Computed values

crystal  space group  case  measured  method  remark  result
tetragonal TaPbNO₂  P4/mmm  -  -  DFT-PBEsol  doubtful  m_e* 0.45 m_0
Ag2ScInS4  P2221  -  -  DFT-PBEsol  -  theoretical direct gap E_g,dir 1.313 eV
tetragonal Co₂PtGe₂  P4/mbm  -  -  MACE-MPA-0 (machine-learned potential)  -  shear modulus (VRH average) 26.19 GPa; VRH Young's modulus 74.68 GPa; C11 212.9 GPa; C12 208.0 GPa; C13 106.9 GPa; C33 249.2 GPa
LuTaO4  I41/amd  -  LuTaO4 (P2/c): volume = 11.92 Å³/atom (diffraction)  DFT-PBEsol  -  atomic volume 14.0 A^3/atom
hexagonal V₅Ge₃  P6₃/mcm  -1% strain applied along the [11̄00] axis  -  DFT-PBEsol  -  magnetic moment 0.11 Bohr magnetons per atom
tetragonal AlSc₆N₇  I4/mmm  -  -  DFT-HSE06  doubtful: it includes the strain energy of another functional's geometry  ΔH_f -1.96 eV/atom
tetragonal AgCoTi₆  I4/mmm  -  -  DFT-HSE06  without LO-TO splitting  ω_max(Γ) 293 cm-1
tetragonal HfSiC₂  P4̄m2  -  -  DFT-HSE06  -  atomic volume 13.1 A^3/atom
MnZnB  Cmmm  -  -  DFT-r2SCAN  -  magnetic moment 0.43 Bohr magnetons per atom
rock-salt HgSe  Fm-3m  started as I4/mmm  -  DFT-HSE06  -  density of states N(E) averaged over approximately E_F ± 0.2 eV 0.432 states/eV per atom; mean Fermi velocity ⟨v_F⟩ 6.150 10⁵ m/s
tetragonal NbZr₂Si₂  P4/mbm  -2.4% strain applied along the [110] axis  -  rev-vdW-DF2  -  density of states N(E) averaged over approximately E_F ± 0.2 eV 0.423 states/eV per atom
orthorhombic GaIn₃As₂Sb₂  Pmm2  +3% isotropic strain within the (001) plane  -  GAM  -  E(ε) − E(0) 10.24 meV per atom; average in-plane stress (σ_xx + σ_yy)/2 (tensile > 0) 1.606 GPa
tetragonal Li₄Cd₅  I4/mmm  fixed Au₅Li₄ cell  -  GAM  doubtful  density of states N(E) averaged over approximately E_F ± 0.2 eV 0.293 states/eV per atom
monoclinic CuPdCo₄  Cm  -  -  DFT-PBEsol  -  magnetic moment 1.17 Bohr magnetons per atom
monoclinic Sr₂Ba₂Mg₂P₂BiSb  Cm  -  -  DFT-PBEsol  -  directional harmonic mean hole mass ⟨1/m_h*⟩⁻¹ 0.282 m_0
triclinic Cu₄Mg₄CaSr  P1̄  -  -  DFT-PBEsol  -  density of states N(E) averaged over approximately E_F ± 0.2 eV 0.482 states/eV per atom
Pt5Zn  P4/mmm  -  -  vdW-DF-cx  -  bulk elastic modulus 245 GPa
orthorhombic Zr₃GeAs  Cmcm  -  -  DFT-HSE06  -  bulk elastic modulus 120 GPa
monoclinic Pb₇SnIr₂  Cm  +1% isotropic strain within the (001) plane  -  DFT-PBEsol  -  density of states N(E) averaged over approximately E_F ± 0.2 eV 0.454 states/eV per atom; E(ε) − E(0) 2.251 meV per atom; average in-plane stress (σ_xx + σ_yy)/2 (tensile > 0) 1.361 GPa
orthorhombic In₄NAs₃  Pmm2  +1.5% isotropic strain within the (001) plane  -  DFT-PBEsol  -  density of states N(E) averaged over approximately E_F ± 0.2 eV 0.043 states/eV per atom; E(ε) − E(0) 2.405 meV per atom; average in-plane stress (σ_xx + σ_yy)/2 (tensile > 0) 1.097 GPa
triclinic Cu₄Sr₄TeSSe₄  P1̄  -  -  TM  -  theoretical direct gap E_g,dir 1.025 eV
PdPt7Sn  Imm2  -  -  SCAN+rVV10  -  theoretical band gap 0.00 eV
trigonal Sn₂AgAuNi  P3m1  -  -  PET-OMat-S (machine-learned potential)  -  C44 15.10 GPa; Hill-averaged Poisson ratio 0.464
tetragonal Pt₆CrMo  P4/mmm  +3% isotropic strain within the (100) plane  -  DFT (LDA)  -  density of states N(E) averaged over approximately E_F ± 0.2 eV 0.948 states/eV per atom; degree of spin polarisation around E_F 41.64 %; largest single-site spin moment (m_max) 3.037 Bohr magnetons
monoclinic GaAl₃BP₅  Cm  -1% strain applied along the [001] axis  -  DFT-PBEsol  -  m_e* 0.34 m_0
orthorhombic Ca₃SiO  Imma  -1% strain applied along the [010] axis  unstrained Ca3SiO (Pnma): volume = 20.98 Å³/atom (diffraction)  DFT-r2SCAN  -  atomic volume 20.8 A^3/atom
TaTiNbW4Cr  R-3m  R-3m order with 0% unlike pairs  -  DFT-PBEsol  -  atomic volume 15.6 A^3/atom
orthorhombic AgCu₃Zr₂Ge₄  C222  -  -  PET-OMAD-S (machine-learned potential)  -  shear modulus (VRH average) 33.66 GPa; VRH Young's modulus 92.54 GPa; Hill-averaged Poisson ratio 0.375; polycrystalline longitudinal elastic wave velocity v_l 4.551 km/s; polycrystalline transverse sound velocity 2.037 km/s; Debye characteristic temperature from elastic data 272.7 K
hexagonal BiCu₂Ba₂As  P6̄m2  pressure: 1.5 GPa  -  DFT-r2SCAN  -  lattice parameter a 8.989 Å; c 9.324 Å; crystal density 6.980 g cm⁻³; nearest-neighbor distance averaged over all atoms 2.816 Å; shortest Cu nearest-neighbour distance 2.418 Å; distance from copper to the furthest atom in its first coordination sphere 2.743 Å
KRhF6  R-3  +2% biaxial strain in the (10-10) plane  unstrained KRhF6 (R-3): a = 7.406, c = 7.271 Å (single crystal, 158 K, single-crystal XRD)  DFT-r2SCAN  -  c 7.344 Å; crystal density 3.668 g cm⁻³; nearest-neighbor distance averaged over all atoms 1.985 Å; shortest K nearest-neighbour distance 2.768 Å; distance from potassium to the furthest atom in its first coordination sphere 3.008 Å; out-of-plane strain normal to (101̄0) -1.398 %
tetragonal W₅Ti₄  I4/mmm  +3.6% strain applied along the [100] axis  -  DFT-HSE06  -  theoretical band gap 0.00 eV
TaPtS3Se  P3m1  -  -  r²SCAN+rVV10+SOC  -  density of states N(E) averaged over approximately E_F ± 0.2 eV 0.343 states/eV per atom